First-principles data

When T′-phase lanthanum cuprate is calculated with r2SCAN+U+rVV10, the enthalpy of formation is -2.95 eV per atom.
When ordered Li2Hf0.5Ti0.5O3 (C2, monoclinic) is calculated with r2SCAN+U, the enthalpy of formation is -2.96 eV per atom.
We ran r2SCAN+U on powellite (calcium molybdate) and found that its atomic volume is 12.9 Å³/atom. Measurements on CaMoO4 (I41/a) find a volume of 12.99 Å³/atom (298 K, diffraction).
We ran r²SCAN on CaPt3O6 (Cmmm, orthorhombic) and found that its bulk modulus K is 208 GPa.
We ran TASK on silver tetrachlorogallate (AgGaCl4) (P21/c, monoclinic) and found that its TASK-calculated energy separation between the lowest direct gap and the fundamental gap is 0.00 eV.
When β-tin tetraborate is calculated with HSE06, the enthalpy of formation is -2.28 eV per atom.
When Li2PdH2 (I4/mmm, tetragonal) is calculated with r²SCAN, the enthalpy of formation is -0.46 eV per atom.
When CaTh3C2 (I4/mmm, tetragonal) is calculated with r²SCAN, the ρ is 8.57 g cm⁻³, the decomposition energy ΔEd (compound minus competing phases) is 183 meV/atom, the cohesive energy (E_coh) is 5.97 eV per atom and the density of states at the Fermi level is 0.77 per eV per atom.
We ran r²SCAN on VW8 (I4/mmm, tetragonal) and found that its ρ is 17.97 g cm⁻³, its decomposition energy ΔEd (compound minus competing phases) is 4 meV/atom, its cohesive energy (E_coh) is 7.65 eV per atom and its density of states at the Fermi level is 0.35 per eV per atom.
We ran HSE06+D3 on Bi3Al3W2S13 (P312) and found that its total magnetic moment per atom is 0.00 μ_B/atom.
When Sc2TeSe2 (Imm2, orthorhombic) is calculated with r2SCAN+rVV10, the total magnetic moment per atom is 0.00 μ_B/atom.
We ran r2SCAN+rVV10 on EuSc22HfTe12Se24 (Pmm2) and found that its atomic volume is 26.9 Å³/atom.
When Zr3Al4C6 (R-3m) is calculated with r²SCAN, the minimum site-exchange energy of two unlike atoms is 3.11 eV.
We ran HSE06 on MgBe3S4 (Pmn21) and found that its calculated bandgap is 4.96 eV.
We ran r²SCAN on the (0001) surface of WOs3Ir3 (P63/m) and found that its surface energy σ is 3.03 J m-2.
We ran r2SCAN+rVV10 on Mg2RhAuSb2 (I-42d, tetragonal) and found that its shear modulus is 34 GPa and its Young's modulus E is 91 GPa.